Simulation summary

1. MgBi4O8 (P-1), +1% biaxial strain in the (001) plane: PET-OMAD-S+D3(BJ) (machine-learned potential) (remark: without LO-TO splitting) top zone-centre optical mode 536 cm-1
2. ordered Hf₀.₅Ti₀.₅Te₂ (P2/m): rVV10 (remark: without LO-TO splitting) top zone-centre optical mode 224 cm-1
3. Mg₃BN₃ (P4/mmm), uniaxial strain ∥ [110]: -2.4%: DFT-PBEsol (remark: without LO-TO splitting) top zone-centre optical mode 1746 cm-1
4. PdPt₂Pb₂ (R-3m): DFT-HSE06 (remark: without LO-TO splitting) top zone-centre optical mode 143 cm-1
5. VMo (P4/nmm): optPBE-vdW (remark: without LO-TO splitting) top zone-centre optical mode 312 cm-1
6. Ag2GaAlSe4 (I-42m): MACE-MPA-0 (machine-learned potential) (remark: without LO-TO splitting) top zone-centre optical mode 331 cm-1
7. Sc₂GeS (P6₃/mmc): DFT-HSE06 (remark: without LO-TO splitting) top zone-centre optical mode 319 cm-1
8. rock-salt BaO, +1% equibiaxial strain in (001): DFT-r2SCAN (remark: doubtful: two programs disagree under PBEsol; without LO-TO splitting) top zone-centre optical mode 128 cm-1 [observed: unstrained BaO (Fm-3m): highest zone-centre phonon 146 cm⁻¹ (infrared TO mode)]
9. MgHgZn₃Te₅ (R3m): MACE-MPA-0 (machine-learned potential) (remark: without LO-TO splitting) top zone-centre optical mode 253 cm-1
10. Mo₂Si (I4/mcm), [100]–[001] shear strain: +3.6%: DFT-r2SCAN (remark: without LO-TO splitting) top zone-centre optical mode 477 cm-1
11. Cs₂Cu₂Cl₂IBr (Amm2), uniaxial ε_[001] = +4.5%, ε⊥ = 0: DFT-r2SCAN (remark: without LO-TO splitting) top zone-centre optical mode 233 cm-1
12. Ta₃WCo₂ (Fmm2): DFT-HSE06 (remark: without LO-TO splitting) top zone-centre optical mode 360 cm-1
13. InGa₃P₃As (R3m): GFN1-xTB (tight binding) (remark: without LO-TO splitting) top zone-centre optical mode 345 cm-1
14. ErAl2 (P6/mmm): DFT-r2SCAN (remark: without LO-TO splitting) top zone-centre optical mode 366 cm-1
15. Au3CuAg2 (C2/m), +3% uniaxial strain along [010], other dimensions held: EAM (force field) (remark: without LO-TO splitting) top zone-centre optical mode 156 cm-1
16. MgHgZn2Te4 (P3m1), -1% biaxial strain in the (0001) plane: PET-OMat-S (machine-learned potential) (remark: without LO-TO splitting) top zone-centre optical mode 265 cm-1